DFT results

Calculations on MnNiIrPt (Pmmm) (on the lattice of VNiIrPt) with DFT-PBEsol yield a calculated E_gap of 0.00 eV.
Calculations on CaMg2Bi2 (P-3m1) with DFT-HSE06 yield a calculated E_gap of 1.08 eV.
With HSE06+D3(BJ), we obtain for Pd₂PtTeS₄Se (P1, triclinic) a calculated E_gap of 0.00 eV.
Calculations on 3R graphite (C) (-2.4% biaxial strain in the (0001) plane) with vdW-DF3-opt2 yield a calculated E_gap of 0.00 eV. Experiment gives unstrained C (phase not stated) a band gap of 5.2 eV.
Calculations on PtPd (P63/mmc) (on the lattice of PtAu) with DFT-HSE06 yield a calculated E_gap of 0.00 eV.
Calculations on Tl2VF6 (Fm-3m) (+1.6% uniaxial strain along [111], other dimensions held) with DFT-r2SCAN (remark: doubtful: the run may have ended in a false, metastable or unconverged electronic or spin state) yield a calculated E_gap of 0.00 eV.
With SCAN, we obtain for CClN (Pmmn, orthorhombic) a calculated E_gap of 6.43 eV.
Calculations on Cs₂MgPbCl₆ (Fm3̄m, cubic) with r2SCAN50 yield a calculated E_gap of 7.37 eV.
Calculations on CuAgB2Se4 (P-1) with r2SCAN+SOC yield a calculated E_gap of 0.00 eV.
Calculations on chalcopyrite ZnGeN₂ with DFT (LDA) yield a calculated E_gap of 1.70 eV. In the lab, ZnGeN2 (Pna21) shows a band gap of 3.4 eV (photoluminescence).
Calculations on BaCdAu₂Zn (F222, orthorhombic) with vdW-DF-cx yield a calculated E_gap of 0.00 eV.
With DD-RSH-CAM, we obtain for TeS2 (C2) a calculated E_gap of 1.90 eV.
With HISS, we obtain for Hf3Ti2In (Cmmm) a calculated E_gap of 0.00 eV.
Calculations on NaZr2PTe2 (R-3m) with DFT-HSE06 yield a calculated E_gap of 0.00 eV.
Calculations on ordered Mg₀.₅Hg₀.₅S (P4̄m2, tetragonal) (-3% uniaxial strain along [100], other dimensions held) with revM06 yield a calculated E_gap of 3.60 eV.
Calculations on NbVC (I4̄2d, tetragonal) with HSE12s yield a calculated E_gap of 0.00 eV.
Calculations on ordered PbSe₀.₂Te₀.₈ (R3̄m, rhombohedral) with DFT-HSE06 yield a calculated E_gap of 1.09 eV.
Calculations on Ga₅PAsSb₃ (R3m, rhombohedral) with PBE0 yield a calculated E_gap of 0.64 eV.
With DFT-HSE06, we obtain for K₃Ag₃Sb₂ (R3̄m, rhombohedral) a calculated E_gap of 1.75 eV.
Calculations on BeAg₂IBr₃ (Cm, monoclinic) with DFT-HSE06 yield a calculated E_gap of 3.70 eV.
Calculations on W₆IrAl (Pm3̄, cubic) with MS-B86bl yield a calculated E_gap of 0.00 eV.
With revPBE0, we obtain for SrTe (P6₃/mmc, hexagonal) (+2.4% uniaxial strain along [11-20], other dimensions held) a calculated E_gap of 3.32 eV. As measured, unstrained SrTe (Fm-3m) has a smallest direct gap of 3.6 eV (optical spectroscopy).
Calculations on Be₂Cd₂Se₃S (Cm, monoclinic) with DD-r2SCANH yield a calculated E_gap of 2.94 eV.
With DFT-HSE06, we obtain for Mg2Ge4Te3Se3 (Cm) a calculated E_gap of 0.89 eV.